Calculated properties

## rhombohedral Mg1 O6 Sc2 Si1 (R3, rhombohedral)
DFT (PBEsol) results
elastic stiffness coefficient c13: 84.21 GPa
elastic stiffness coefficient c33: 224.1 GPa
elastic stiffness coefficient c44: 94.76 GPa
Poisson's ratio (Voigt–Reuss–Hill average): 0.263
polycrystalline longitudinal elastic wave velocity vl: 8.579 km/s
vt (polycrystal): 4.863 km/s

## Ti2NAs (P63/mmc)
PET-OMat-S (machine-learned potential) results
shear modulus (VRH average): 98.70 GPa
VRH Young's modulus: 250.0 GPa
elastic stiffness coefficient c11: 270.6 GPa
elastic stiffness coefficient c12: 119.4 GPa
elastic stiffness coefficient c13: 128.5 GPa
elastic stiffness coefficient c33: 315.5 GPa

## tetragonal Cs1 F3 Li2 (I4/mmm, tetragonal)
DFT (PBEsol) results
volume per atom: 13.3 Å³/atom

## tetragonal Al1 Os6 Si1 (P4/mmm, tetragonal)
DFT (r2SCAN) results
volume per atom: 13.9 Å³/atom

## tetragonal Au2 Hf1 Ti1 (P4mm, tetragonal)
hybrid DFT (HSE06) results
volume per atom: 18.1 Å³/atom

## monoclinic Nb3 O10 V1 (Pm, monoclinic)
DFT (PBEsol) results
remark: doubtful: it includes the strain energy of another functional's geometry
mixing energy relative to V₂O₅ and Nb₂O₅ in the Pmmn structure: 12.93 meV atom⁻¹

## cubic Mo4 Nb1 Zr1 (F4̄3m, cubic)
hybrid DFT (HSE06) results
lowest optical-branch frequency at the BZ center (negative for an imaginary mode): 170.5 cm-1

## rutile GeO2 (P42/mnm), -1% uniaxial strain along [001]
DFT (r2SCAN) results
a-axis lattice constant: 4.429 Å
cell parameter along the c axis: 2.849 Å
ρ_calc: 6.217 g/cc
average nearest-neighbour interatomic distance: 1.873 Å
distance from oxygen to the closest atom in its first coordination shell: 1.873 Å
longest O–neighbour distance in the first coordination sphere: 1.916 Å
experimental value: unstrained GeO2 (P42/mnm): a = 4.396 Å (298 K, X-ray powder diffraction); unstrained GeO2 (tetragonal, P42/mnm): density = 6.239 g/cm³ (298 K)

## orthorhombic Cu1 Ru1 W2 (Cmmm, orthorhombic), cell parameters taken from W₂RuPt
hybrid DFT (HSE06) results
density of states N(E) averaged over approximately EF ± 0.2 eV: 0.425 states/eV per atom

## trigonal Cd1 Hg2 Mg1 Te4 (P3m1, trigonal)
DFT (PBEsol) results
remark: without LO-TO splitting
highest phonon wavenumber at q = 0 (without LO–TO splitting): 251 cm-1

## BeCu2SiSe4 (I-42m)
DFT (PBEsol) results
heat of formation: -0.38 eV per atom

## h-BN (P63/mmc)
r2SCAN+rVV10 results
lowest optical-branch frequency at the BZ center (negative for an imaginary mode): 52.96 cm-1